Computed values

[r2SCAN+rVV10] HfZn15Sn16Sb16P16 [P1]: volume = 26.6 Å³ per atom
[r2SCAN+rVV10] orthorhombic AgAlSeS [I212121, #24]: volume = 22.5 Å³ per atom
[r2SCAN+rVV10] Al2SiTe [I-42d]: volume = 26.2 Å³ per atom
[r2SCAN+U] MgVO2 [R-3m]: volume = 9.7 Å³ per atom
[DFT-PBEsol] monoclinic Y3SbTe2 [C2/m, #12]: volume = 28.3 Å³ per atom
[r2SCAN+rVV10] monoclinic Mg2GaPN4 [Pc, #7]: volume = 10.9 Å³ per atom
[DFT-r2SCAN] monoclinic Hf3TiSn4O12 [Pm, #6]: volume = 13.9 Å³ per atom
[DFT-r2SCAN] Sc4Bi3Te [Pm-3m]: volume = 26.8 Å³ per atom
[DFT-r2SCAN] triclinic Ag4Hg3Sn2Se9 [P1, #1]: volume = 27.9 Å³ per atom
[r2SCAN+rVV10] antiperovskite Ca3BiN [Pm-3m, #221]: volume = 23.0 Å³ per atom [experiment: volume 23.36 Å³/atom (diffraction)]
[r2SCANh] triclinic ZrSn24Ge7O40 [P1, #1]: volume = 16.7 Å³ per atom
[r2SCAN+rVV10] monoclinic GaMoO2 [P2/c, #13]: volume = 11.3 Å³ per atom